crystal	symmetry	case	expt.	method	remark	ω$_{max}$(Γ) [cm⁻¹]
MgCdTe$_{2}$	P$\bar{4}$m2, No. 115	-	-	DFT-PBE	without LO-TO splitting	247
CoTi2O4	Fd-3m	-	-	MACE-MPA-0 (machine-learned potential)	without LO-TO splitting	489
hexagonal cadmium selenide	-	ε = +3% along [11$\bar{2}$0], all other strain components zero	-	DFT-PBE	without LO-TO splitting	168
titanium mononitride	-	ε_[111] = +1.5%, uniaxial	-	MEAM (force field)	without LO-TO splitting	540
MgScGaSnN4	Pm	-	-	PET-OMat-S (machine-learned potential)	without LO-TO splitting	649
Cd$_{2}$SeTe	P3m1, No. 156	-	-	PBE+D3	without LO-TO splitting	176
Ge$_{2}$V$_{2}$Te$_{5}$	P$\bar{3}$m1, No. 164	-	-	rVV10	without LO-TO splitting	177
rutile (titania)	-	-	highest zone-centre phonon = 826 cm⁻¹ (rutile, Raman)	GFN1-xTB (tight binding)	without LO-TO splitting	668